DFT results

crystal, symmetry, system, method, remark, result, measured
PtVHfS6, P3m1, on the lattice of HfNbPtS6, GGA-PBEsol, -, D(E) averaged from about 0.2 eV below to about 0.2 eV above EF 0.275 states/eV per atom; degree of spin polarisation around EF 74.91 %; maximum atom-resolved spin moment 1.429 μB, -
Zn4MoZr, F-43m, -, rMS-RPBEl, -, D(E) averaged from about 0.2 eV below to about 0.2 eV above EF 0.448 states/eV per atom, -
PbZn2YMg, I-4m2, -, HSEsol, -, D(E) averaged from about 0.2 eV below to about 0.2 eV above EF 0.184 states/eV per atom, -
SnIrTe4, C2/m, "+4.5% uniaxial strain along [001], other dimensions held", LDA, -, D(E) averaged from about 0.2 eV below to about 0.2 eV above EF 0.462 states/eV per atom; strain-induced change in total energy 20.15 meV/atom; uniaxial stress σ (positive in tension) 4.964 GPa, -
AlHf2Si2, Immm, -, LDA, -, D(E) averaged from about 0.2 eV below to about 0.2 eV above EF 0.392 states/eV per atom, -
InCu7, Fm-3m, -, vdW-DF-C09, -, D(E) averaged from about 0.2 eV below to about 0.2 eV above EF 0.234 states/eV per atom, -
Ga2Ag3Ca, P6/mmm, -, GGA-PBEsol, -, D(E) averaged from about 0.2 eV below to about 0.2 eV above EF 0.413 states/eV per atom; Voigt–Reuss–Hill shear modulus 34.63 GPa; Young's modulus E in the Hill approximation 90.53 GPa; second-order elastic constant C11 118.7 GPa; second-order elastic constant C12 52.42 GPa; second-order elastic constant C13 55.77 GPa, -
Fe2ErSi2, I4/mmm, +1% biaxial strain in the (001) plane, r²SCAN, doubtful: the cell isn't fully relaxed, D(E) averaged from about 0.2 eV below to about 0.2 eV above EF 0.847 states/eV per atom; degree of spin polarisation around EF -58.10 %; maximum atom-resolved spin moment 2.862 μB; strain-induced change in total energy 1.541 meV/atom; average in-plane stress (tensile positive) 3.128 GPa, -
NiRu2Hf3, P4/mmm, -, r2SCAN+rVV10, -, D(E) averaged from about 0.2 eV below to about 0.2 eV above EF 0.640 states/eV per atom, -
RuSrO3, I4/mcm, -1% biaxial strain in the (110) plane, r²SCAN, -, D(E) averaged from about 0.2 eV below to about 0.2 eV above EF 0.247 states/eV per atom; degree of spin polarisation around EF -93.28 %; maximum atom-resolved spin moment 1.234 μB; strain-induced change in total energy 3.106 meV/atom; average in-plane stress (tensile positive) -4.248 GPa, "unstrained RuSrO3 (Pnma): ordered moment 1.4 μB (for Ru, neutron powder diffraction)"
B2 CoHf, Pm-3m, -, LAK, not the ground state, D(E) averaged from about 0.2 eV below to about 0.2 eV above EF 0.296 states/eV per atom; ⟨vF⟩ 6.274 10⁵ m/s; degree of spin polarisation around EF 76.31 %; maximum atom-resolved spin moment 1.638 μB, -
CaSrBr2, R-3m, +3% uniaxial strain along [1-100], GGA-PBEsol, -, D(E) averaged from about 0.2 eV below to about 0.2 eV above EF 0.619 states/eV per atom; ⟨vF⟩ 3.349 10⁵ m/s; strain-induced change in total energy 1.734 meV/atom; uniaxial stress σ (positive in tension) 0.469 GPa, -
AuScLaSi2, I-4m2, -, HSE, -, D(E) averaged from about 0.2 eV below to about 0.2 eV above EF 0.400 states/eV per atom, -
MnCrNb2, Fm-3m, -, vdW-DF-C09, -, D(E) averaged from about 0.2 eV below to about 0.2 eV above EF 0.795 states/eV per atom, -
TaTi3C2, Pm, on the lattice of HfTi3C2, r2SCAN+SOC, -, D(E) averaged from about 0.2 eV below to about 0.2 eV above EF 0.734 states/eV per atom, -
In3Pd2Pt, P4/mmm, -, HSEsol+SOC, -, D(E) averaged from about 0.2 eV below to about 0.2 eV above EF 0.312 states/eV per atom, -
PtW, Pmma, -, GGA-PBEsol, "doubtful: the average over energy may be far from the value at the Fermi level itself, and can even change the other way", D(E) averaged from about 0.2 eV below to about 0.2 eV above EF 0.651 states/eV per atom, -
GaMgZn2Sr, I4mm, -, HSEsol, -, D(E) averaged from about 0.2 eV below to about 0.2 eV above EF 0.382 states/eV per atom, -
Cu2Ni3Y, P6/mmm, -, r2SCAN+rVV10, -, D(E) averaged from about 0.2 eV below to about 0.2 eV above EF 0.647 states/eV per atom, -
AlNiSc2, Pmm2, -, LDA, -, D(E) averaged from about 0.2 eV below to about 0.2 eV above EF 0.565 states/eV per atom; ⟨vF⟩ 3.182 10⁵ m/s, -
In3N2, R-3m, -, vdW-DF3-opt1, -, D(E) averaged from about 0.2 eV below to about 0.2 eV above EF 0.149 states/eV per atom, -
ZnNiIrBa, R3m, -, HSE12+SOC, -, D(E) averaged from about 0.2 eV below to about 0.2 eV above EF 0.415 states/eV per atom; ⟨vF⟩ 5.806 10⁵ m/s, -
AlCo3, Fm-3m, -, GGA-PBEsol, -, D(E) averaged from about 0.2 eV below to about 0.2 eV above EF 1.182 states/eV per atom; ⟨vF⟩ 2.178 10⁵ m/s; degree of spin polarisation around EF -63.56 %; maximum atom-resolved spin moment 1.686 μB, -
Au, -, +1.5% uniaxial strain along [001], GGA-PBEsol, -, D(E) averaged from about 0.2 eV below to about 0.2 eV above EF 0.285 states/eV per atom; ⟨vF⟩ 13.37 10⁵ m/s; orientationally averaged unscreened plasma frequency 8.919 eV; Drude ħω_p (ab-plane component) 8.920 eV; intraband plasma frequency ωp (E ∥ c) 8.916 eV; mean ρ0 × λ over crystal directions 8.370 10⁻¹⁶ Ω m², "unstrained Au (Fm-3m): plasma energy 9.03 eV (Drude fit by eye to infrared optical constants), plasma energy 8.6 eV (Drude model), plasma energy 8.9 eV (Drude fit with constant interband permittivity)"